First-principles data

At the DFT-HSE06 level, cubic sodium copper titanium selenide NaCu3TiSe4 (P-43m) shows an average volume per atom of 22.9 Å^3/atom.
According to DFT-r2SCAN, BiAuO2 (P21/m) has an average volume per atom of 17.5 Å^3/atom.
At the DFT-r2SCAN level, beta-ditantalum nitride shows an average volume per atom of 13.3 Å^3/atom.
According to HSE06+D3, monoclinic MgSbSe2I (P21/m) has an average volume per atom of 28.1 Å^3/atom.
At the DFT-r2SCAN level, cubic Hf-Nb-Ni compound Hf3NbNi2 (Fd-3m) shows an average volume per atom of 17.3 Å^3/atom.
According to r²SCAN+rVV10, orthorhombic Cs2CdSiSe4 (Fddd) has an average volume per atom of 34.5 Å^3/atom.
According to DFT-r2SCAN, D03 TaW3 has an average volume per atom of 16.3 Å^3/atom.
According to DFT-r2SCAN, VGe (Pnma) (no spin) has an average volume per atom of 14.3 Å^3/atom.
According to DFT-r2SCAN, tetragonal Cu-Pb compound CuPb2 (P42/mnm) has an average volume per atom of 26.7 Å^3/atom.
At the DFT-r2SCAN level, trigonal GaSiCN (P3m1) shows an average volume per atom of 10.8 Å^3/atom.
According to DFT-HSE06, wurtzite cadmium selenide has an average volume per atom of 29.0 Å^3/atom. Measurements on it find a volume of 28.05 Å³/atom (diffraction).
At the r²SCAN+rVV10 level, La2SnSe (P4/mmm) shows an average volume per atom of 32.0 Å^3/atom.
According to DFT-r2SCAN, tetragonal In-Sn compound In6Sn5 (I4/mmm) has an average volume per atom of 26.7 Å^3/atom.
At the DFT-PBEsol level, YRu2GeC (Cmcm) shows an average volume per atom of 15.3 Å^3/atom.
At the DFT-HSE06 level, hexagonal Ge2Si (P-62m) shows an average volume per atom of 21.9 Å^3/atom.
According to DFT-r2SCAN, Na2TlW2Mo2O12 (P42/nnm) has an average volume per atom of 12.3 Å^3/atom.
According to r²SCAN+rVV10, Nb6InAs (F4132) has an average volume per atom of 17.7 Å^3/atom.
At the r²SCAN+D4 level, rhombohedral ScSi3Te6 (R3) shows an average volume per atom of 29.9 Å^3/atom.
At the DFT-r2SCAN level, K3Sn(B12Br12)Br3 (R3) shows an average volume per atom of 27.9 Å^3/atom.
At the DFT-r2SCAN level, orthorhombic magnesium cadmium antimonide MgCdSb2 (P212121) shows an average volume per atom of 29.0 Å^3/atom.
According to DFT-HSE06, rhombohedral lanthanum gold bismuth arsenide La3Au3Bi3As (R3c) has an average volume per atom of 26.7 Å^3/atom.
At the DFT-r2SCAN level, tetragonal Ta-Mo compound TaMo3 (P4/mmm) shows an average volume per atom of 16.1 Å^3/atom.
At the DFT-r2SCAN level, monoclinic CuB3SeS3 (C2/m) shows an average volume per atom of 15.0 Å^3/atom.
At the DFT-r2SCAN level, B1 lutetium monoselenide shows an average volume per atom of 22.0 Å^3/atom. In the lab, LuSe (Fm-3m) shows a volume of 21.67 Å³/atom (diffraction).
According to r²SCAN+U, monoclinic copper tantalum oxide Cu2Ta4O11 (P21/c) has an average volume per atom of 12.3 Å^3/atom.
At the DFT-r2SCAN level, RhTl3 (P42/mnm) shows an average volume per atom of 24.6 Å^3/atom.
At the r²SCAN+rVV10 level, orthorhombic Er4HfAs2Se2S (Immm) shows an average volume per atom of 21.6 Å^3/atom.
At the DFT-HSE06 level, orthorhombic lanthanum scandium chromium telluride LaSc2CrTe6 (Cmc21) shows an average volume per atom of 33.3 Å^3/atom.
At the DFT-r2SCAN level, tetragonal nickel hafnium sulfide Ni2HfS4 (I41/a) shows an average volume per atom of 16.2 Å^3/atom.
According to DFT-r2SCAN, tetragonal barium rhenium osmium boride BaReOsB2 (I-4m2) has an average volume per atom of 18.7 Å^3/atom.
According to DFT-r2SCAN, NaCa2C6S2 (R3m) has an average volume per atom of 16.4 Å^3/atom.
At the DFT-r2SCAN level, tetragonal cobalt scandium nitride CoSc6N4 (I4/mmm) shows an average volume per atom of 13.2 Å^3/atom.